First-principles data

crystal & symmetry & system & method & volume per atom [A^3/atom] & observed \\
\hline
UReB3 & P63/mmc & +0.8% uniaxial strain along [11-20] & r²SCAN+SOC & 11 & unstrained UReB3 (P63/mmc): volume = 11.40 Å³/atom (diffraction) \\
silver gallium telluride (Ag$_{3}$GaTe$_{4}$) & I-42m, no. 121 & - & PET-OMat-S (machine-learned potential) & 32 & - \\
zirconium vanadium molybdenum nitride (ZrVMoN$_{3}$) & I4mm, no. 107 & - & PBEsol & 10 & - \\
Zn$_{2}$InSn$_{2}$ intermetallic & I4/mmm, no. 139 & - & LDA & 22 & - \\
Cu2CdSiTe4 & Aem2 & - & PET-OMat-S+D3(BJ) (machine-learned potential) & 27 & - \\
InGa$_{6}$Sb$_{4}$As$_{3}$ & R3m, no. 160 & - & r²SCAN & 27 & - \\
Ir$_{3}$Cu$_{2}$Zn$_{3}$ intermetallic & Immm, no. 71 & - & SevenNet-l3i5 (machine-learned potential) & 13 & - \\
alpha-Zn$_{2}$V$_{2}$O$_{7}$ & C2/c, no. 15 & - & r²SCAN & 13 & Zn2V2O7 (C2/m): volume = 12.71 Å³/atom (diffraction) \\
Pb$_{3}$Te$_{2}$Br$_{2}$ & C2/m, no. 12 & +0.75% equibiaxial strain in (001) & r²SCAN & 39 & - \\
silver tin chloride (Ag$_{2}$SnCl$_{6}$) & R-3, no. 148 & -1% equibiaxial strain in (0001) & rev-vdW-DF2 & 24 & - \\
rock-salt GaP & - & - & SG4 & 16 & GaP (F-43m): volume = 20.24 Å³/atom (diffraction) \\
copper indium telluride (CuInTe$_{2}$) & Pmn2$_{1}$, no. 31 & +1.5% equibiaxial strain in (001) & HISS & 31 & unstrained CuInTe2 (I-42d): volume = 29.33 Å³/atom (diffraction) \\
MgCdRh$_{8}$Zn$_{4}$Ge$_{2}$ & I4/mmm, no. 139 & - & r²SCAN & 14 & - \\
TaTi$_{2}$S$_{2}$Se$_{4}$ & Cm, no. 8 & -1.5% equibiaxial strain in (001) & r²SCAN+D3(BJ) & 21 & - \\
Ni$_{2}$In intermetallic & Pnma, no. 62 & ε_[001] = +1%, uniaxial & PET-MAD-S 1.6 (machine-learned potential) & 14 & unstrained Ni2In (P63/mmc): volume = 12.97 Å³/atom (diffraction) \\
V$_{2}$Pd intermetallic & Cmcm, no. 63 & - & BEEF-vdW & 14 & - \\